First-principles data

* CaTi2O5 (Pmmn), (010) facet, slab thickness = 5.9 Å: PBE electron affinity 3.45 eV
* GaAl3N4 (P3m1), (11-20) surface, 4.7 Å film: HSE06@PBE computed smallest direct gap 3.044 eV; vs experiment: Al0.75Ga0.25N (alloy, wurtzite, P63mc): band gap 5.25 eV (film, 300 K, deep-UV photoluminescence)
* chalcopyrite AgAlSe2, (110) facet, slab thickness = 4.3 Å: r²SCAN electron affinity 3.38 eV
* ordered Si0.5Ge0.5 (Pm), Al dopant on a Si site (site 3 of 6), 1 out of 12: PBE lattice constant a 6.885 Å, lattice constant b 3.982 Å, lattice constant c 9.791 Å, mean distance from the doped site to its 4 nearest neighbours 2.449 Å, change in volume per atom 1.275 %
* AlPO4 (P21), (001) facet, slab thickness = 4.5 Å: PBEsol ionization energy 8.27 eV
* ordered In0.25Ga0.75Sb (Amm2): r²SCAN (remark: doubtful: it includes the strain energy of another functional's geometry) formation energy -0.21 eV/atom
* cubic perovskite SrNbO3 (Pm-3m): PBEsol density of states within about 0.4 eV of the Fermi level 0.238 states/eV per atom, shear modulus (Hill average) 86.62 GPa, Young's modulus (Hill average) 225.6 GPa, elastic constant C11 381.9 GPa, elastic constant C12 93.86 GPa, elastic constant C44 60.85 GPa
* ordered Ge0.8Si0.2 (I-4m2), neutral vacancy on the Ge sublattice (site 1 of 5), silicon-rich, 50 atoms/cell: PBEsol formation energy 3.34 eV
* Ta2NbC3 (Immm), (010) facet, slab thickness = 9.0 Å: LDA (remark: doubtful: the k-mesh, or the interpolation on it, may be too coarse) density of states within about 0.2 eV of the Fermi level 0.292 states/eV per atom
* Ga3Al4PAs6 (Cm): PBEsol lattice constant a 6.911 Å, lattice constant b 3.990 Å, lattice constant c 22.91 Å
* As2Se3 (C2/m), 2D form, 1-layer slab: PET-OMAD-S (machine-learned potential) (remark: doubtful: it includes the strain energy of another functional's geometry) formation energy -0.09 eV/atom
* In4SbAs3 (P-43m): optB88-vdW energy of mixing from InSb and InAs in the F-43m structure 16.27 meV/atom
* Ru4Ir (P-3m1), Mn dopant on a Ru site (site 3 of 4), x_Mn = 4.17%: PBE density of states within about 0.4 eV of the Fermi level 0.894 states/eV per atom, spin polarisation near the Fermi level 0.06 %, net spin moment of the cell 0.466 μB, largest spin moment on one atom 0.959 μB
* orthorhombic PdGe, Si dopant on a Ge site, x_Si = 25%: r²SCAN lattice constant a 5.703 Å, lattice constant b 3.547 Å, lattice constant c 6.249 Å, mean distance from the doped site to its 8 nearest neighbours 2.617 Å, change in volume per atom -2.091 %
* 2H-WTe2 (P63/mmc): r²SCAN (remark: doubtful: it includes the strain energy of another functional's geometry) formation energy -0.10 eV/atom; vs experiment: WTe2 (Pmn21): formation enthalpy -38 kJ/mol (single crystal, 298.15 K, fluorine combustion calorimetry)
* InGaO3 (R-3), (0001) facet, slab thickness = 9.4 Å: PBE0@PBE computed band gap 4.21 eV; vs experiment: bulk InGaO3 (β-Ga2O3 type, C2/m): band gap 3.3 eV (approximate)
* Cd2AuAg (Fm-3m), Zn dopant on an Au site, x_Zn = 25%: AM05 density of states within about 0.4 eV of the Fermi level 0.243 states/eV per atom
* B3Al2As5 (C2), (100) facet, slab thickness = 12.4 Å: PBE ionization energy 4.61 eV
* BaZn2As2 (Pnma), (010) facet, slab thickness = 8.4 Å: revPBE+D3(BJ) electron affinity 2.79 eV
* BiSbSeTe2, sheet: HSEsol computed band gap 1.12 eV
* NbS (P-6m2), (11-20) facet, slab thickness = 6.5 Å: WC density of states within about 0.2 eV of the Fermi level 0.681 states/eV per atom
* zinc-blende AlP (F-43m), neutral Al vacancy, 54-atom cell: PBEsol mean outward shift of the defect site's first shell of neighbours -0.060 Å, largest shift of a host atom 0.060 Å
* Ba2Mn2OSe2F2 (I4/mmm), (100) surface, 4.2 Å film: AM05 electron affinity 3.33 eV
* ordered In0.5Ga0.5N (R3m), (11-20) facet, slab thickness = 6.8 Å: HSE06@PBE computed band gap 1.65 eV; vs experiment: In0.5Ga0.5N (alloy, wurtzite, P63mc): band gap 1.75 eV (film, 295 K, optical absorption)
* In2AlP2As (P3m1), (11-20) facet, slab thickness = 8.3 Å: PBE electron affinity 3.93 eV
* Sc2ZnAl (Fm-3m), neutral vacancy on the Sc sublattice, 32 atoms/cell: PBEsol density of states within about 0.4 eV of the Fermi level 0.686 states/eV per atom
* Li2Pd3SN8 (R-3m): r²SCAN volume 10.6 Å³/atom
* TiNbSi4 (F222), Hf dopant on a Ti site, 1 out of 6: r²SCAN substitution energy 0.24 eV
* Hf4C3N (Pm-3m), Ti dopant on a Hf site (next to 6 C), 1 out of 16: PBEsol density of states within about 0.4 eV of the Fermi level 0.199 states/eV per atom
* hexagonal GaTe (P63/mmc), sheet, 4 layers: LDA electron affinity 4.24 eV
* hcp Hf (P63/mmc), (11-20) surface, 9.6 Å film: PET-OMat-S (machine-learned potential) surface energy 1.84 J/m2
* Si2GeSn (P3m1), (11-20) surface, 6.2 Å film, hydrogen-capped: rVV10 electron affinity 3.20 eV